DFT results

C8H8OS2 [P-1], +0.5% biaxial strain in the (001) plane; r2SCAN+D3(BJ)-ATM; calculated smallest direct gap: 2.256 eV
Ba2In2O5 [Ima2], +2% uniaxial strain along [010], other dimensions held; LDA; calculated smallest direct gap: 0.847 eV; vs experiment: Ba2In2O5 (Ima2): optical gap = 2.94 eV (at an unstated temperature, by diffuse reflectance spectroscopy, on a polycrystal)
Zr4SnS7Se3 [P3m1, no. 156]; rev-vdW-DF2; calculated smallest direct gap: 0.940 eV
GeH3BCl5NSi [P2_1/m, no. 11]; GLLB-SC; calculated smallest direct gap: 8.283 eV
LiSbO2 [P2_1/m, no. 11]; rev-vdW-DF2; calculated smallest direct gap: 3.316 eV
InPbIO6 [P312, no. 149]; GW (G0W0@HSE06); calculated smallest direct gap: 4.641 eV
B4SbAsP2 [Pm, no. 6]; M06-2X; calculated smallest direct gap: 3.472 eV
CaSnTeO6 [P312, no. 149], under uniaxial strain of +3% in the [1-100] direction, other dimensions fixed; HSE06; calculated smallest direct gap: 4.599 eV; hole mass (harmonic mean over directions): 3.721 m_e; energy relative to the unstrained cell: 8.655 meV/atom; uniaxial stress, positive in tension: 7.214 GPa